Calculated properties

According to HSE06, BaSm2CuO5 (space group Pnma) (on the r2SCAN+U structure) (remark: on the structure from r²SCAN+U) has a clamped-ion dielectric permittivity ε(∞) of 4.31.
Experimentally, CsLiO4S (Pnma) has a volume of 16.25 Å³/atom (diffraction). At the revPBE+D3 level, CsLiO₄S (space group Pnma) shows a volume per atom of 16.7 Å^3/atom.
According to rev-vdW-DF2, Pb2NbO2(SeO3)2Cl (space group P21) has an enthalpy of formation of -1.54 eV/atom.
According to LDA, zircon-type HoO₄P has a C33 of 405 GPa, a C44 of 81.4 GPa and a C66 of 20.0 GPa.
As measured, AuTm (Pm-3m) has a = 3.516 Å (CsCl type, 298 K). At the optB88-vdW level, CsCl-type AuTm (space group Pm-3m) shows a unit-cell parameter a of 3.538 Å.
In the lab, BiSI (Pnma) shows a volume of 29.62 Å³/atom (diffraction). At the RPBE level, demicheleite-(I) (BiSI) (space group Pnma) (remark: it relaxed far from the starting structure) shows a volume per atom of 49.9 Å^3/atom.
In experiments on Cs2HgSn3S8 (P212121), the volume is 30.25 Å³/atom (293 K, diffraction). According to LAK, cesium mercury tin sulfide (Cs₂HgSn₃S₈) (space group P2₁2₁2₁) has a volume per atom of 32.4 Å^3/atom.
At the vdW-DF3-opt2 level, L12 FeNi₃ (space group Pm-3m) shows a B0 of 210 GPa.
According to r²SCAN, MAX-phase GaNTi₂ has an E_coh of 5.57 eV/atom.
According to r2SCAN+D4, CrB-type ScSi has a volume per atom of 17.9 Å^3/atom.
In experiments on Pr2Te4O11 (C2/c), the volume is 14.89 Å³/atom (diffraction). According to r²SCAN, Pr2Te4O11 (space group C2/c) has a volume per atom of 15.7 Å^3/atom.
In experiments on RbBr (Fm-3m), the volume is 40.65 Å³/atom (diffraction). At the r²SCAN level, rock-salt RbBr (space group Fm-3m) shows a volume per atom of 41.5 Å^3/atom.